| Compound | Space group | System | Method | Remark | Result | observed |
|---|---|---|---|---|---|---|
| Ga5N2As2Sb | R3m | - | PET-OMAD-S (machine-learned potential) | - | elastic constant C44 30.59 GPa; Poisson's ratio (Hill average) 0.331; longitudinal speed of sound in a polycrystal 4.514 km/s; transverse speed of sound in a polycrystal 2.268 km/s; elastic Debye temperature 284.7 K | - |
| La3AgN3 | P4/mmm | - | MACE-MPA-0 (machine-learned potential) | - | elastic constant C44 41.26 GPa; Poisson's ratio (Hill average) 0.286; longitudinal speed of sound in a polycrystal 4.708 km/s; transverse speed of sound in a polycrystal 2.576 km/s; elastic Debye temperature 321.5 K | - |
| Cu₅Zn₄Pb intermetallic | P4/mmm, #123 | - | PET-OMAD-S (machine-learned potential) | - | elastic constant C44 0.95 GPa; Poisson's ratio (Hill average) 0.451 | - |
| Fe3Al4 | I4/mmm | - | DFT-PBEsol | doubtful: the cell is unstable against strain in DFT | elastic constant C44 152.1 GPa; Poisson's ratio (Hill average) 0.238; longitudinal speed of sound in a polycrystal 7.183 km/s; transverse speed of sound in a polycrystal 4.213 km/s; elastic Debye temperature 600.8 K | - |
| Pt6In8Si | R-3 | - | PET-MAD-S 1.6 (machine-learned potential) | - | elastic constant C44 47.20 GPa; Poisson's ratio (Hill average) 0.340; longitudinal speed of sound in a polycrystal 3.732 km/s; transverse speed of sound in a polycrystal 1.836 km/s; elastic Debye temperature 227.9 K | - |
| Ru₄IrNiAl₆ intermetallic | P4mm, #99 | - | SevenNet-l3i5 (machine-learned potential) | - | elastic constant C44 45.51 GPa; Poisson's ratio (Hill average) 0.366; longitudinal speed of sound in a polycrystal 5.757 km/s; transverse speed of sound in a polycrystal 2.644 km/s; elastic Debye temperature 372.5 K | - |
| AuHg₂GaTe₄ (gold mercury gallium telluride) | I-4, #82 | - | DFT-PBEsol | - | elastic constant C44 23.83 GPa; Poisson's ratio (Hill average) 0.346; longitudinal speed of sound in a polycrystal 3.018 km/s; transverse speed of sound in a polycrystal 1.463 km/s; elastic Debye temperature 154.3 K | - |
| Ta4RhNi | I422 | - | MACE-MPA-0 (machine-learned potential) | - | elastic constant C44 59.96 GPa; Poisson's ratio (Hill average) 0.387; longitudinal speed of sound in a polycrystal 4.696 km/s; transverse speed of sound in a polycrystal 2.015 km/s; elastic Debye temperature 266.5 K | - |
| NiMn₂TiO₆ (nickel manganese titanium oxide) | R3, #146 | - | DFT (r2SCAN) | - | elastic constant C44 75.64 GPa; largest spin moment on one atom 4.086 μB; Poisson's ratio (Hill average) 0.318; longitudinal speed of sound in a polycrystal 7.748 km/s; transverse speed of sound in a polycrystal 4.004 km/s; elastic Debye temperature 618.7 K | - |
| In2GaPBi2 | I-4m2 | on the lattice of In2GaPSb2 | MACE-MPA-0 (machine-learned potential) | - | elastic constant C44 21.35 GPa; Poisson's ratio (Hill average) 0.403; longitudinal speed of sound in a polycrystal 3.441 km/s; transverse speed of sound in a polycrystal 1.386 km/s; elastic Debye temperature 149.4 K | - |
| Nb₃MnFe₂ intermetallic | P4/mmm, #123 | - | PET-OMat-S (machine-learned potential) | - | elastic constant C44 56.82 GPa; Poisson's ratio (Hill average) 0.358; longitudinal speed of sound in a polycrystal 5.625 km/s; transverse speed of sound in a polycrystal 2.645 km/s; elastic Debye temperature 363.4 K | - |
| CaPdAl₂Ge (calcium palladium aluminum germanide) | I4mm, #107 | - | SevenNet-0 (machine-learned potential) | - | elastic constant C44 16.73 GPa; Poisson's ratio (Hill average) 0.397; longitudinal speed of sound in a polycrystal 4.457 km/s; transverse speed of sound in a polycrystal 1.841 km/s; elastic Debye temperature 230.5 K | - |
| Li₂BaCrO₄ (lithium barium chromium oxide) | I-42m, #121 | on the lattice of Li2SrCrO4 | SevenNet-l3i5 (machine-learned potential) | - | elastic constant C44 22.09 GPa; Poisson's ratio (Hill average) 0.363; longitudinal speed of sound in a polycrystal 5.779 km/s; transverse speed of sound in a polycrystal 2.681 km/s; elastic Debye temperature 390.9 K | - |
| SiBiSe₃ | R-3, #148 | - | PET-OMAD-S+D3(BJ) (machine-learned potential) | - | elastic constant C44 20.73 GPa; Poisson's ratio (Hill average) 0.295 | - |
| Sc3HfCd4 | P4/mmm | on the lattice of Sc3HfZn4 | DFT-PBEsol | - | elastic constant C44 101.6 GPa; Poisson's ratio (Hill average) 0.371 | - |
| HfMnIrSn intermetallic | F-43m, #216 | - | DFT (r2SCAN) | - | elastic constant C44 118.8 GPa; Poisson's ratio (Hill average) 0.273; longitudinal speed of sound in a polycrystal 5.056 km/s; transverse speed of sound in a polycrystal 2.824 km/s; elastic Debye temperature 371.1 K | - |
| MgCoAgIn intermetallic | P-42m, #111 | - | MACE-MPA-0 (machine-learned potential) | - | elastic constant C44 56.51 GPa; Poisson's ratio (Hill average) 0.339; longitudinal speed of sound in a polycrystal 4.073 km/s; transverse speed of sound in a polycrystal 2.010 km/s; elastic Debye temperature 261.8 K | - |
| YLa₃O₆ (yttrium lanthanum oxide) | R-3, #148 | - | MACE-MPA-0 (machine-learned potential) | - | elastic constant C44 37.08 GPa; Poisson's ratio (Hill average) 0.276; longitudinal speed of sound in a polycrystal 5.062 km/s; transverse speed of sound in a polycrystal 2.815 km/s; elastic Debye temperature 356.3 K | - |
| HfPdGa intermetallic | P-62m, #189 | - | hybrid DFT (HSE06) | - | elastic constant C44 96.71 GPa; Poisson's ratio (Hill average) 0.286; longitudinal speed of sound in a polycrystal 4.761 km/s; transverse speed of sound in a polycrystal 2.604 km/s; elastic Debye temperature 335.1 K | - |
| Cd4SSe3 | P3m1 | - | PET-OMat-S (machine-learned potential) | - | elastic constant C44 13.88 GPa; Poisson's ratio (Hill average) 0.350; longitudinal speed of sound in a polycrystal 3.620 km/s; transverse speed of sound in a polycrystal 1.740 km/s; elastic Debye temperature 189.7 K | - |
| MnRu2Al3 | P4/mmm | - | DFT (r2SCAN) | doubtful | elastic constant C44 114.4 GPa; orbital moment of the most magnetic element 0.019 μB; Poisson's ratio (Hill average) 0.225; longitudinal speed of sound in a polycrystal 6.712 km/s; transverse speed of sound in a polycrystal 3.997 km/s; elastic Debye temperature 552.4 K | - |
| NiAgAl₄ intermetallic | P4/mmm, #123 | - | SevenNet-l3i5 (machine-learned potential) | - | elastic constant C44 35.91 GPa; Poisson's ratio (Hill average) 0.361; longitudinal speed of sound in a polycrystal 5.406 km/s; transverse speed of sound in a polycrystal 2.518 km/s; elastic Debye temperature 327.1 K | - |
| La₃ScSb₅ (lanthanum scandium antimonide) | P6₃/mcm, #193 | - | PET-OMat-S (machine-learned potential) | - | elastic constant C44 26.71 GPa; Poisson's ratio (Hill average) 0.271; longitudinal speed of sound in a polycrystal 3.822 km/s; transverse speed of sound in a polycrystal 2.143 km/s; elastic Debye temperature 232.1 K | - |
| MoPd₃Si₅ (molybdenum palladium silicide) | P3m1, #156 | - | PET-OMat-S (machine-learned potential) | - | elastic constant C44 30.89 GPa; Poisson's ratio (Hill average) 0.421; longitudinal speed of sound in a polycrystal 5.014 km/s; transverse speed of sound in a polycrystal 1.849 km/s; elastic Debye temperature 246.1 K | - |
| Ti3Ni13 | P-6m2 | - | EAM (force field) | - | elastic constant C44 48.46 GPa; Poisson's ratio (Hill average) 0.320; longitudinal speed of sound in a polycrystal 5.387 km/s; transverse speed of sound in a polycrystal 2.773 km/s; elastic Debye temperature 404.9 K | - |
| Hf₂ZnNi₃Al₂ intermetallic | P3m1, #156 | - | MACE-MPA-0 (machine-learned potential) | - | elastic constant C44 71.04 GPa; Poisson's ratio (Hill average) 0.277; longitudinal speed of sound in a polycrystal 5.238 km/s; transverse speed of sound in a polycrystal 2.911 km/s; elastic Debye temperature 391.7 K | - |
| hexagonal Y₂O₃ | P-3m1, #164 | - | SevenNet-0 (machine-learned potential) | - | elastic constant C44 64.96 GPa; Poisson's ratio (Hill average) 0.379; longitudinal speed of sound in a polycrystal 5.954 km/s; transverse speed of sound in a polycrystal 2.633 km/s; elastic Debye temperature 367.8 K | Y2O3 (Ia-3): longitudinal speed of sound 6.88 km/s (at room temperature, by a pulse-echo method, on a polycrystal), transverse speed of sound 3.712 km/s (polycrystal, 99.7% dense, ultrasonic), Debye temperature 460 K (approximate); Y2O3 (cubic, Ia-3): Poisson's ratio 0.3 (293 to 1273 K) |
| LaPtIn₄Ga₂ intermetallic | P4/mmm, #123 | - | SevenNet-0 (machine-learned potential) | - | elastic constant C44 9.96 GPa; Poisson's ratio (Hill average) 0.420; longitudinal speed of sound in a polycrystal 3.154 km/s; transverse speed of sound in a polycrystal 1.171 km/s; elastic Debye temperature 138.1 K | - |
| Ca2Ti2O5 | P4/mmm | - | SevenNet-l3i5 (machine-learned potential) | - | elastic constant C44 41.64 GPa; Poisson's ratio (Hill average) 0.293; longitudinal speed of sound in a polycrystal 7.438 km/s; transverse speed of sound in a polycrystal 4.021 km/s; elastic Debye temperature 578.3 K | - |
| Ga₂Al₂N₃Sb | R3m, #160 | - | PET-MAD-S 1.6 (machine-learned potential) | doubtful: the cell is unstable against strain in DFT | elastic constant C44 3.42 GPa; Poisson's ratio (Hill average) 0.365 | - |
| AgCu | R-3m | - | MACE-MPA-0 (machine-learned potential) | - | elastic constant C44 31.69 GPa; Poisson's ratio (Hill average) 0.349; longitudinal speed of sound in a polycrystal 3.999 km/s; transverse speed of sound in a polycrystal 1.927 km/s; elastic Debye temperature 260.1 K | - |
| Sc₅IrIn₄ intermetallic | P4/mmm, #123 | - | MACE-MPA-0 (machine-learned potential) | - | elastic constant C44 55.49 GPa; Poisson's ratio (Hill average) 0.283; longitudinal speed of sound in a polycrystal 4.189 km/s; transverse speed of sound in a polycrystal 2.306 km/s; elastic Debye temperature 275.1 K | - |